## AgGa [P-6m2, #187]
DFT (r2SCAN) results
nearest neighbours (Ag–Ga): 2.81 Å

## heteromorphite (Pb₇Sb₈S₁₉)
r2SCAN+rVV10 results
volume: 25.6 Å³/atom
expt.: volume 25.47 Å³/atom (diffraction)

## SrIrTeO₆ [P-31c, #163]
DFT (r2SCAN) results
largest spin moment within a sphere: 0.46 μB

## cesium silver bismuth iodide (Cs₂AgBiI₆) [Fm-3m, #225]
r2SCAN+rVV10 results
energy above hull: 14 meV/atom
cohesive energy: 2.60 eV/atom
density: 5.15 g/cm³
formation energy with spin-orbit coupling: -0.959 eV/atom

## Rb₇H₅Se [Cmcm, #63]
r2SCAN with spin–orbit coupling results
r2SCAN gap with the coupling: 2.55 eV

## RbSnS₃ [P-1, #2], Mössbauer hyperfine parameters of 119Sn
r2SCAN+rVV10 results
isomer shift against CaSnO3 or SnO2 (Sn): 1.23 mm/s
quadrupole splitting (Sn): 0.45 mm/s
field gradient Vzz (Sn): -5.34 ×10²¹ V/m²
field gradient's asymmetry (Sn): 0.33

## In₃SnO₆ [R-3, #148]
DFT (r2SCAN) results
elastic constant (C15): 12.3 GPa

## Mg₆IrGa₂ [P-62m, #189]
DFT (r2SCAN) results
bulk modulus: 61 GPa

## MgSb₂Te₄ [R-3m, #166]
r2SCAN+rVV10 results
quadrupole coupling size (Sb): 7.00 MHz
highest NQR line (Sb): 2.10 MHz

## Cr₄O₂SeS [Pm, #6]
DFT (r2SCAN) results
mean electron mass: 1.50 m_e

## VNi₁₅Sn₄ [P4/mmm, #123]
DFT (r2SCAN) results
nearest neighbours (Ni–Ni): 2.45 Å
nearest neighbours (V–Ni): 2.45 Å
nearest neighbours (Ni–Sn): 2.59 Å

## CuAgAu₃ [C2/m, #12]
DFT (r2SCAN) results
interband ε2 (3 eV): 6.9
interband ε2 (5 eV): 4.4

## Sc₈Ni₂Rh [C2/m, #12]
DFT (r2SCAN) results
interband ε2 (3 eV): 15
interband ε2 (5 eV): 6.5

## RbMgNpBr₆ [P-31c, #163]
r2SCAN+U results
band centre from the valence band top (filled shells, Br 4p): -2.45 eV

## BaLa₄Sb₅ [Immm, #71]
r2SCAN+rVV10 results
band centre from the Fermi level (filled shells, Sb 5s): -7.95 eV
electrons per atom (filled shells, Sb 5p): 4.0
band centre from the Fermi level (filled shells, Sb 5p): -1.12 eV

## Na₃Fe(PO₄)₂ [C2/c, #15]
r2SCAN+U results
bulk modulus: 85 GPa

## Ce₂TiPdAs₂O₂ [P-4m2, #115]
DFT (r2SCAN) results
volume: 18.3 Å³/atom

## MgRhIrIn [F-43m]
DFT (r2SCAN) results
mean Bader basin volume (Mg): 5.0 Å³
mean Bader basin volume (Rh): 19.6 Å³
mean Bader basin volume (Ir): 23.4 Å³
mean Bader basin volume (In): 14.5 Å³

## Sc₂Ru₅SnB₂ [P4/mbm, #127]
DFT (r2SCAN) results
electrons per atom (filled shells, Sn 5p): 2.7
band centre from the Fermi level (filled shells, Sn 5p): -3.69 eV
electrons per atom (filled shells, B 2p): 2.4
band centre from the Fermi level (filled shells, B 2p): -3.84 eV

## ScSe2 [C2/m]
DFT (r2SCAN) results
bulk over shear modulus: 2.25
longitudinal sound speed: 4.73 km/s
transverse sound speed: 2.50 km/s
mean sound speed: 2.79 km/s
Debye temperature: 292 K
minimum lattice thermal conductivity: 0.67 W/(m K)

## Ag₃Cr(PO₄)₂ [C2/m, #12]
hybrid DFT (HSE06) results
calculated band gap: 3.35 eV

## K₃LaNp₂Te₆ [C2/m, #12]
r2SCAN+rVV10 shifted to the HSE06 gap results
refractive index at 589 nm (nearly perpendicular to the ab plane): 2.52
refractive index at 589 nm (at 7° from a): 3.02
refractive index at 589 nm (along b): 3.36

## Zn₂InAsO₆ [C2/c, #15]
DFT (r2SCAN) results
energy above hull: 50 meV/atom
cohesive energy: 4.10 eV/atom
density: 6.12 g/cm³

## Tl₂Se₂O₅ [P1, #1]
DFT (r2SCAN) results
volume: 20.4 Å³/atom